Task: estimate the PBE+D3 result for Cd1 Hg1 S4 Zn2 (space group Cm, monoclinic) (remark: doubtful: it includes the strain energy of another functional's geometry).
Answer: formation energy -0.62 eV/atom

Task: estimate the PBE+D3(BJ) result for a two-dimensional crystal of ε-GaTe (number of layers: 2) (remark: doubtful).
Answer: electron affinity χ 3.94 eV

Q: What does HSE03 give for a Cu2 O1(111) slab (space group Pn-3m, cubic) (10.0 Å slab)?
A: The theoretical bandgap is 1.57 eV.
Experimentally, bulk Cu2 O1 (cuprite, Pn-3m) has a band gap of 2.1 eV.

Q: What does DFT-PBE give for a substitutional In impurity at the Si site in ordered Ge₀.₇₅Si₀.₂₅ (space group C2/m, monoclinic) (+1% biaxial strain in the (11-20) plane, 1/8 doping)?
A: The theoretical gap between the highest occupied and lowest unoccupied levels is 0.000 eV.

Task: estimate the DFT-PBEsol result for an Al3 Co1 Ir1 Pt1(110) slab (space group P4mm, tetragonal) (8.1 Å slab).
Answer: vacuum work function 5.03 eV

Task: estimate the DFT-PBE result for the (110) surface of MnFe2Ni (space group P4/mmm) (3.4 Å film).
Answer: vacuum work function 4.53 eV

Task: estimate the DFT-r2SCAN result for a neutral Cl self-interstitial in Ag1 C1 Cd2 Cl1 (space group Pm, monoclinic) (30 atoms per supercell) (remark: doubtful: the moment doesn't fit the electron count, so bands are partly filled on this k-mesh).
Answer: total spin moment per cell 0.778 Bohr magnetons and highest spin moment of any atom 0.095 Bohr magnetons

Q: What does DFT-r2SCAN give for a neutral vacant Hf site in Hf1 O2 (space group Pbca, orthorhombic) (24 atoms per supercell)?
A: The theoretical largest spacing between adjacent energy levels near the Fermi level is 3.496 eV and the theoretical gap between the highest occupied and lowest unoccupied levels is 0.721 eV.
As measured, undoped Hf1 O2 (P21/c) has a band gap of 5.9 eV.

Task: estimate the r2SCAN+D3(BJ) result for the (11-20) surface of wurtzite MgSe (space group P63mc) (8.4 Å film) (remark: doubtful: it includes the strain energy of another functional's geometry).
Answer: E_surf 0.61 J/m^2

Q: What does DFT-PBE give for Cl1 I2 Na3 (space group P-3m1, trigonal)?
A: The cell volume per atom is 30.7 Å³/atom.

Task: estimate the rev-vdW-DF2 result for an ordered Ge₀.₅Si₀.₅O₂(100) slab (space group Pmn2₁, orthorhombic) (8.4 Å slab).
Answer: electron affinity χ 5.96 eV

Task: estimate the rVV10 result for Nb2 S3 Se1 Te4 W2 (space group P3m1, trigonal) (remark: doubtful: the average over energy may be far from the value at the Fermi level itself, and can even change the other way).
Answer: electronic DOS in a window of about ±0.4 eV centered on the Fermi energy 0.454 states/eV per atom

Task: estimate the HSE06@PBE result for an Ag1 Ba2 Sb1(110) slab (space group Fm-3m, cubic) (11.8 Å slab).
Answer: theoretical minimum direct energy gap 0.791 eV

Task: estimate the DFT-r2SCAN result for O3 Ru1 Ti1 (space group R3c, rhombohedral).
Answer: conduction-band effective mass 1.44 m0

Task: estimate the DFT-PBEsol result for a substitutional Ti impurity at the Zr site in Mg2 O4 Zr1 (space group Imma, orthorhombic) (site fraction 1/4).
Answer: cell parameter a 6.021 Å, unit-cell parameter b 6.222 Å, unit-cell edge length c 8.600 Å, doped-site bond distance d_avg, averaged over the 6 nearest neighbours 1.985 Å and lattice volume change on a per-atom basis -2.356 %

Task: estimate the AM05 result for the (010) surface of marcasite-type OsP2 (space group Pnnm) (14.7 Å film).
Answer: theoretical bandgap 0.54 eV
Experiment gives bulk OsP2 (C18, Pnnm) a band gap of 1.2 eV.

Q: What does HSE06@PBE give for the (11-20) surface of CuPt-ordered GaAlAs2 (space group R3m) (14.0 Å film)?
A: The theoretical minimum direct energy gap is 1.801 eV.

Task: estimate the DFT-PBE result for the (11-20) surface of WSiC2 (space group P3m1) (7.7 Å film).
Answer: electron affinity χ 4.71 eV

Task: estimate the r2SCAN+rVV10 result for a neutral vacant Ge site (site 4 of 4) in ordered Sn₀.₁₂₅Ge₀.₄₃₇₅Si₀.₄₃₇₅ (space group C2, monoclinic) (32 atoms per supercell, pure elements as reference) (remark: doubtful: it includes the strain energy of another functional's geometry).
Answer: E_f 2.48 eV

Task: estimate the DFT-PBE result for a sheet of Ga3Te2Se (remark: doubtful).
Answer: electron affinity χ 3.79 eV

Task: estimate the PBEsol+U result for a substitutional Mo impurity at the Ta site in Mg1 O6 Ta2 (space group P4₂/mnm, tetragonal) (site fraction 1/8).
Answer: total spin moment per cell 1 Bohr magnetons and highest spin moment of any atom 0.778 Bohr magnetons

Task: estimate the DFT-r2SCAN result for Cu substituting for Be in BeF2 (space group P6222) (1 in 9).
Answer: doped-site bond distance d_avg, averaged over the 4 nearest neighbours 1.887 Å

Q: What does DFT-PBEsol give for a neutral Si vacancy in PbSi4C5 (space group I-4) (30-atom cell, from the pure elements)?
A: The E_f is 8.00 eV.

Q: What does DFT-PBE give for a neutral Si self-interstitial in ordered Si₀.₅Ge₀.₂₅Sn₀.₂₅ (space group R3m, rhombohedral) (28 atoms per supercell, pure elements as reference)?
A: The E_f is 2.39 eV.

Task: estimate the DFT-HSE06 result for the (110) surface of rock-salt BaTe (space group Fm-3m) (14.7 Å film).
Answer: electron affinity χ 2.39 eV
In experiments on BaTe (cubic, Fm-3m), the electron affinity is 1.43 eV (298 K).

Task: estimate the MACE-MPA-0 (machine-learned potential) result for the (010) surface of PtNiGe2 (space group P21/m) (3.6 Å film).
Answer: E_surf 0.90 J/m^2

Task: estimate the PET-OMat-S+D3(BJ) (machine-learned potential) result for phenacite-type Ge₃N₄.
Answer: G_VRH 78.58 GPa, Hill Young's modulus EH 205.7 GPa, C11 291.4 GPa, C12 147.2 GPa, C13 84.93 GPa and C33 398.5 GPa
As measured, Ge3N4 (Fd-3m) has a shear modulus of 188 GPa (laser ultrasonics).

Q: What does PBE+D3(BJ) give for a two-dimensional crystal of ordered MoS₀.₂₅Te₁.₇₅ (space group Pm, monoclinic) (thickness 1 layer)?
A: The energy of cleavage is 0.59 J/m^2.

Task: estimate the DFT-PBE result for a S2 Sn1(001) slab (space group Fd-3m, cubic) (7.9 Å slab).
Answer: electron affinity χ 5.02 eV
Experiment gives S2 Sn1 (2H polytype, hexagonal layered, P-3m1) an electron affinity of 4.16 eV (single crystal, (001) face, 300 K, IPES and XPS secondary electron cut-off).

Q: What does DFT-PBE give for a thin (100)-oriented layer of C5 Si1 Ta6 (approximately 10 Å thick, {110} in cubic notation, with niobium replacing the outermost tantalum)?
A: The vacuum work function is 3.69 eV.

Q: What does PBE+D3(BJ) give for a sheet of Janus SnSSe (space group P3m1) (4 layers) (remark: doubtful)?
A: The electron affinity χ is 5.02 eV.

Q: What does DFT-PBEsol give for Al1 Ga1 In2 P4 (space group Cm, monoclinic)?
A: The cell parameter a is 26.22 Å, the unit-cell parameter b is 4.001 Å, the unit-cell edge length c is 6.941 Å and the lattice angle β of the conventional cell is 95.09 degrees.